compound, symmetry, case, measured, method, remark, result
Al2GeTe, "R-3m, no. 166", -, -, HSE, -, theoretical band gap 0.61 eV
Sc2MoO6, P42/mnm, -, -, r²SCAN+rVV10, -, density 4.48 g/cm³; energy above competing phases 24 meV/atom; cohesive energy 6.61 eV/atom
Li3Pd, Fm-3m, (331) surface, -, r²SCAN, -, work function 3.04 eV
rocksalt MgO, -, interstitial Mg, -, "the study of a defect (r²SCAN, against HSE06's band edges)", -, "defect's formation energy in mid-gap, under the growth that favours it 5.82 eV; interstitial's formation energy in mid-gap, from its element 5.82 eV"
MgTe, F-43m, -, band gap 3.6 eV, DD-RSH-CAM with spin-orbit coupling, -, theoretical band gap 3.75 eV
Ag2O3, Fdd2, -, -, r²SCAN, -, bulk modulus 95 GPa
La16Ni7FeIr8O48, "P-1, no. 2", -, -, r²SCAN+U, -, density 8.34 g/cm³; energy above competing phases 5 meV/atom; states at Fermi level 0.20 per eV per atom
VBe15Si16As32, "I-4, no. 82", -, -, r²SCANh, the magnetic order is undecided, net magnetic moment 0.05 μB per atom
Ga7BN8, "Cm, no. 8", -, -, r²SCAN+rVV10, -, shear modulus 123 GPa; Young's modulus 310 GPa
AgCuZnSnTe4, I-4, "(100) surface, slab: large", -, "learned potential, on a structure that it relaxed and DFT didn't", -, "adsorption energy of CO by a learned potential, on a structure that it relaxed and DFT didn't -0.29 eV"
Sc3TaN4, "Pm-3m, no. 221", -, -, r²SCAN, -, formation energy -1.98 eV per atom
L12-ordered CoPt3(111) slab, -, -, -, RPBE, -, adsorption energy of H by RPBE -0.28 eV
Sr2MnSbO6, "I4/m, no. 87", -, -, "a search for hops corrected in HSE06 (with a learned potential, which alone relaxed some or all structures)", here with no correction for the supercell's size, "migration barrier for O by vacancies along the easiest path, by HSE06 1.14 eV"
Zr2Cr4Si5(001) slab, "Ibam, no. 72", -, -, r²SCAN, -, surface energy 1.71 J/m²
Ba3Ga4O9, "P-1, no. 2", -, -, "an estimate of Ce³⁺'s light (r²SCAN+U ΔSCF and a learned potential's force constants, scaled to measurement)", -, estimated energy of Ce³⁺'s 5d-4f emission 2.81 eV
Ca3Ta4O12F2, R-3m, -, -, r²SCAN, -, volume 13.5 Å³ per atom
La2Pd2O7, "Fd-3m, no. 227", -, -, HSE, -, formation energy -1.82 eV per atom
BaAg2In2(111) slab, "Pnma, no. 62", -, -, r²SCAN, -, surface energy 0.70 J/m²
ZrBeSi, P63/mmc, -, -, GGA-PBEsol, -, shear modulus 122 GPa; Young's modulus 288 GPa
Pt2CdSb, Pbcm, -, -, HSE06 with spin-orbit coupling, -, narrowing of HSE06's band gap by spin-orbit coupling 0.00 eV
ScInS3, "I41/amd, no. 141", -, -, r²SCAN, -, binding energy of a hydrogen-like donor 81.5 meV; orbital radius of a hydrogen-like donor 6.52 Å; static permittivity that screens a point charge 13.0
PbZrF6, "Cmme, no. 67", -, -, G₀W₀@r²SCAN (with r²SCAN's spin-orbit coupling added), -, theoretical least direct gap by G0W0 with spin-orbit coupling 7.73 eV; theoretical excess of the least direct gap over the band gap by G0W0 with spin-orbit coupling 0.11 eV
Mn4Rh3Ga2, "P-1, no. 2", -, -, r²SCAN, -, theoretical band gap 0.00 eV
Ta5W(20-1) slab, "C2/m, no. 12", -, -, r²SCAN+rVV10, -, surface energy 3.06 J/m²
double perovskite Mn2FeReO6, -, neutral O vacancy, -, r²SCAN, -, change of the net moment by a vacancy -2 μB
YCu2Ge2(103) slab, "I4/mmm, no. 139", -, -, r²SCAN, -, surface energy 1.05 J/m²
La2Ga2Si, Cmcm, -, -, "PBEsol, harmonic", -, "lowest optical phonon at Γ (negative if imaginary) by PBEsol 33 cm⁻¹; highest phonon at Γ without the LO shift by PBEsol 315 cm⁻¹; lowest phonon among the waves that double the cell (negative if imaginary) by PBEsol 18 cm⁻¹; most imaginary phonon (negative, or 0 if there is none) by PBEsol 0 cm⁻¹; top of the phonon spectrum by PBEsol 315 cm⁻¹; mean phonon frequency by PBEsol 144 cm⁻¹"
Mg3Nb6O11, "P-3m1, no. 164", "gap: G0W0, wavelength: 589, thickness: 500", -, G₀W₀@r²SCAN (with r²SCAN's spin-orbit coupling added), -, theoretical band gap with spin-orbit coupling 1.17 eV; theoretical excess of the least direct gap over the band gap with spin-orbit coupling 0.48 eV
Hf3Co2Au3, P-62m, (20-21) surface, -, r²SCAN, -, surface energy 1.85 J/m²
Au3Pb2(131) slab, "Fdd2, no. 43", -, -, r²SCAN+rVV10, -, surface energy 0.81 J/m²
B2 VRu, Pm-3m, -, -, r²SCAN, -, formation energy -0.31 eV per atom
LuCu2O4, I41/a, -, -, r²SCAN, -, bulk modulus 183 GPa